Computed values

| crystal | space group | system | theory | remark | mean atomic volume [Å³/atom] | measured |
|---|---|---|---|---|---|---|
| η2-AlCu | C2/m, no. 12 | +0.75% equibiaxial strain in (001) | BLYP | - | 14.8 | unstrained AlCu (C2/m): volume = 14.03 Å³/atom (diffraction) |
| cubic xenon | Fm-3m, no. 225 | - | r2SCAN+D3(BJ) | - | 61.2 | - |
| tetragonal Ba1 F1 Sc1 Te2 | P4/mmm, no. 123 | - | WC | - | 27.6 | - |
| cubic Zr3InN (zirconium indium nitride) | Pm-3m, no. 221 | uniaxially strained by -3% along [001] | r²SCAN | - | 18.4 | - |
| rhombohedral C4 P1 V4 W1 | R-3m, no. 166 | - | optB86b-vdW | - | 10.2 | - |
| rhombohedral Pb2Zn3S5 (lead zinc sulfide) | R3m, no. 160 | at a pressure of 3 GPa | PET-OMAD-S (machine-learned potential) | - | 22.7 | - |
| trigonal Cr2PdTe6 (chromium palladium telluride) | P-31m, no. 162 | - | PET-OMat-S (machine-learned potential) | - | 26.1 | - |
| InGa3Al4As8 | C2 | - | PET-MAD-S 1.6 (machine-learned potential) | - | 23.5 | - |
| tetragonal Al4 Ge1 Sn1 Te2 | I-4, no. 82 | uniaxially strained by +2.4% along [110] | MACE-MPA-0 (machine-learned potential) | - | 29.2 | - |
| tetragonal carbon dioxide | P4_2/mnm, no. 136 | - | HSE06+D3 | doubtful: two programs disagree under rVV10 | 15.2 | CO2 (Pa-3): volume = 14.82 Å³/atom (150 K, diffraction) |
| Hf2PtSi2 | C2/m | - | PBEsol | - | 16.4 | - |
| tetragonal MgSnBi2 intermetallic | I-42d, no. 122 | at a pressure of 1.5 GPa | TPSS | - | 36.9 | - |